DFT results

Calculations on IrNi5 (Cmmm) (under biaxial strain of -2.25% in the (010) plane) with SevenNet-l3i5 (machine-learned potential) (remark: without LO-TO splitting) yield a highest zone-center phonon of 284 cm⁻¹.
Calculations on Fr2CuCl5 (P4/mmm) with HSE06 yield a volume of 35.4 Å³ per atom.
With r²SCAN+rVV10, we obtain for Zr2SnSe3Te3 (P3m1) a formation energy of -0.99 eV per atom.
Calculations on Al8Sb5As3 (R3) with HSE06 (remark: doubtful: it includes the strain energy of another functional's geometry) yield an energy of mixing from AlAs and AlSb in the Pa-3 structure of 29.60 meV/atom.
Calculations on MgSc2SiN4 (I-42m) with r²SCAN yield a density of 3.274 g/cm³, a mean distance to the nearest neighbour of 1.898 Å, a lattice constant a of 4.741 Å, a lattice constant c of 8.949 Å and a mean distance from the Sc site to its 4 nearest neighbours of 2.086 Å.
Calculations on YScNb2O8 (I-4) with revPBE0 yield a calculated band gap of 5.88 eV.
Calculations on MnZn6CoN2 (I4/mmm) with TM (remark: doubtful) yield a formation energy of 0.23 eV per atom.
With PBEsol, we obtain for CsAgHfF6 (P312) (+2.25% shear deformation between [1-100] and [11-20]) a lowest optical phonon at the zone centre (negative if imaginary) of 28.58 cm⁻¹.
With r²SCAN, we obtain for Zn3HgW2O8 (P1) (-1.2% axial strain in the [001] direction) (remark: without LO-TO splitting) a highest zone-center phonon of 911 cm⁻¹.
Calculations on InGa3P2Sb2 (P-4m2) with LDA yield a volume of 25.2 Å³ per atom.
Calculations on BaZnSi2N4 (I-4) with PBEsol (remark: doubtful: two programs disagree under PBEsol) yield a lowest optical phonon at the zone centre (negative if imaginary) of -66.65 cm⁻¹.
Calculations on Hg5S2Se2Te (R3m) with PBEsol yield a formation energy of -0.17 eV per atom.
Calculations on RbBrF2 (P63/mmc) with PET-MAD-S 1.6 (machine-learned potential) (remark: without LO-TO splitting) yield a highest zone-center phonon of 495 cm⁻¹.
Calculations on Zn2SnSiAs4 (I-42m) ((001) in-plane biaxial strain of +1.6%, no out-of-plane cell relaxation) with HISS yield a calculated smallest direct gap of 0.984 eV, an energy relative to the unstrained cell of 6.086 meV/atom and a mean in-plane stress, positive in tension of 2.559 GPa.
Calculations on Zr4InO2S (P-6m2) with mBEEF yield a calculated band gap of 0.00 eV.
Calculations on HgZnSn2Sb4 (I-4) with PBEsol yield a formation energy of 0.02 eV per atom.
With WC, we obtain for BaMoF6 (R-3m) a magnetic moment of 0.25 μB per atom.
Calculations on InAlPSb (R3m) with SevenNet-0 (machine-learned potential) yield a volume of 28.0 Å³ per atom.
Calculations on cubic perovskite CsMgCl3 (Pm-3m) with B3PW91 yield a calculated smallest direct gap of 5.984 eV, a shear modulus (Hill average) of 19.77 GPa, a Young's modulus (Hill average) of 49.28 GPa, an elastic constant C11 of 54.77 GPa, an elastic constant C12 of 21.20 GPa and an elastic constant C44 of 22.05 GPa. As measured, CsMgCl3 (P63/mmc) has a band gap of 8.5 eV.
With r²SCAN+D3(BJ)-ATM, we obtain for Mg3InGaO6 (R3m) (remark: without LO-TO splitting) a highest zone-center phonon of 705 cm⁻¹.
Calculations on SnPt2Se6 (R-3) with rVV10 (remark: doubtful: it relaxed to a cell whose proportions differ from the given one's by over 8%) yield a density of states within about 0.4 eV of the Fermi level of 0.193 states/eV per atom, a shear modulus (Hill average) of 24.02 GPa, a Young's modulus (Hill average) of 60.53 GPa, an elastic constant C11 of 133.2 GPa, an elastic constant C12 of 38.99 GPa and an elastic constant C13 of 29.96 GPa.
With r²SCAN, we obtain for Al2PSb (P3m1) (+2% biaxial strain in the (0001) plane) a strain normal to the (0001) plane of -0.820 %.
With r²SCAN, we obtain for Li2Ta2SeS3 (P3m1) (-0.75% axial strain in the [1-100] direction) a mean transverse strain of 0.158 %.
With HSE06, we obtain for Sr2GeTe5 (Cm) a density of states within about 0.4 eV of the Fermi level of 0.106 states/eV per atom.